Calculated properties

Compound & Space group & Method & Remark & Result & measured \\
\hline
EuTiO3 & Pm-3m & DFT-r2SCAN & the magnetic order is undecided & max. atomic moment 6.68 Bohr magnetons; μ_0M_s 0.00 T; absolute DOS spin polarization at E_F 0.00 %; E(lowest non-FM order) − E(FM) -4 meV per magnetic atom & EuTiO3 (perovskite, slightly tetragonal at low temperature, I4/mcm): saturation moment per atom = 1.346 μB (powder, SQUID magnetometry) \\
Y2FeC2 & C2/m, #12 & DFT-r2SCAN & - & max. atomic moment 2.01 Bohr magnetons; μ_0M_s 0.00 T; absolute DOS spin polarization at E_F 0.00 %; E(lowest non-FM order) − E(FM) -146 meV per magnetic atom & - \\
Ni2MnTe3 & P21/m & DFT-r2SCAN & the magnetic order is undecided & max. atomic moment 3.85 Bohr magnetons; μ_0M_s 0.00 T; absolute DOS spin polarization at E_F 0.00 %; E(lowest non-FM order) − E(FM) -3 meV per magnetic atom & - \\
Pa2VS6 & C2/m & r²SCAN+rVV10 & - & max. atomic moment 2.05 Bohr magnetons; μ_0M_s 0.00 T; E(lowest non-FM order) − E(FM) -32 meV per magnetic atom & - \\
MAB phase manganese aluminum boride & - & r²SCAN+rVV10 & - & max. atomic moment 2.33 Bohr magnetons; μ_0M_s 0.00 T; absolute DOS spin polarization at E_F 0.00 %; E(lowest non-FM order) − E(FM) -112 meV per magnetic atom & ordered moment = 0.71 μB (for Mn, at 1.6 K, by neutron diffraction) \\
Ni6InTe2 & I4mm & DFT-r2SCAN & the magnetic order is undecided & max. atomic moment 0.26 Bohr magnetons; μ_0M_s 0.00 T; absolute DOS spin polarization at E_F 0.00 %; E(lowest non-FM order) − E(FM) 0.0 meV per magnetic atom & - \\
Co6AlSi & P4/mmm, #123 & DFT-r2SCAN & - & max. atomic moment 1.96 Bohr magnetons; μ_0M_s 1.20 T; absolute DOS spin polarization at E_F 21 %; E(lowest non-FM order) − E(FM) 147 meV per magnetic atom & - \\
Mg2NiO3 & Immm & r²SCAN+rVV10 & - & max. atomic moment 1.61 Bohr magnetons; μ_0M_s 0.00 T; E(lowest non-FM order) − E(FM) -74 meV per magnetic atom & - \\